[DFT-r2SCAN] Ir6CuBeGa4 (space group P4mm, tetragonal): V/N = 13.2 A^3/atom
[r2SCAN+rVV10] Tl2Mg3Te4 (space group P-3m1, trigonal): V/N = 29.2 A^3/atom
[DFT-r2SCAN] CdZnGe2As4 (space group I-4, tetragonal): V/N = 23.9 A^3/atom
[r2SCAN+rVV10] Cs2Li7Sb3 (space group R3m, rhombohedral): V/N = 27.1 A^3/atom
[DFT-r2SCAN] As2O3 (arsenic(III) oxide) (space group Pccn, orthorhombic): V/N = 16.2 A^3/atom [observed: As2O3 (P21/c): volume = 15.74 Å³/atom (diffraction)]
[r2SCAN+rVV10] MnSnSb2 (space group I-42d, tetragonal): V/N = 32.5 A^3/atom
[DFT-r2SCAN] TlBa3F9 (space group R-3m): V/N = 17.6 A^3/atom
[r2SCAN+rVV10] GdBi17As6Te18 (space group P1, triclinic): V/N = 33.4 A^3/atom
[r2SCAN+D4] Nb2TeSe3I4 (space group P1, triclinic): V/N = 31.9 A^3/atom
[r2SCAN+U] orthorhombic ferric molybdate: V/N = 16.6 A^3/atom
[DFT-r2SCAN] CoGe (cobalt monogermanide) (space group Pnma, orthorhombic): V/N = 13.1 A^3/atom
[r2SCAN+rVV10] TaVS4 (space group Pmc21, orthorhombic): V/N = 19.4 A^3/atom
[DFT-r2SCAN] TiGeSb (space group Pnma): V/N = 19.0 A^3/atom [observed: TiGeSb (P4/nmm): volume = 18.76 Å³/atom (295 K, diffraction)]
[DFT-r2SCAN] GeAs (space group R-3m): V/N = 22.7 A^3/atom
[DFT-r2SCAN] KNdW2O8 (potassium neodymium tungstate) (space group I-4, tetragonal): V/N = 14.4 A^3/atom [observed: KNdW2O8 (C2/m): volume = 13.91 Å³/atom (diffraction)]
[DFT-r2SCAN] CoPtGe2 (space group P21/m, monoclinic): V/N = 14.6 A^3/atom
[DFT-r2SCAN] LaAl3 (space group Cmcm): V/N = 22.6 A^3/atom
[DFT-r2SCAN] Lu2ZrO5 (space group Cmcm): V/N = 14.9 A^3/atom
[r2SCANh] La8Ga16O35S (space group Cm, monoclinic): V/N = 13.2 A^3/atom
[DFT-r2SCAN] BeAl2SiN4 (space group Pna21, orthorhombic): V/N = 9.4 A^3/atom
[DFT-r2SCAN] Ti7In2B12 (space group R-3m, rhombohedral): V/N = 10.2 A^3/atom
[DFT-r2SCAN] MgHf2N2 (space group P-3m1, trigonal): V/N = 13.9 A^3/atom
[DFT-r2SCAN] La4PbSnNF (space group Pmn21): V/N = 29.2 A^3/atom
[DFT-r2SCAN] LiAsTeO6 (space group P-31c, trigonal): V/N = 11.2 A^3/atom